Computed values

[HSE] Fe3NiB2 [Fmm2]: average volume per atom = 9.2 Å^3/atom
[GGA-PBEsol] half-Heusler SnPdHf, pressurized to 1.5 GPa: average volume per atom = 20.5 Å^3/atom [lab value: SnPdHf (F-43m) at ambient pressure: volume = 20.83 Å³/atom (diffraction)]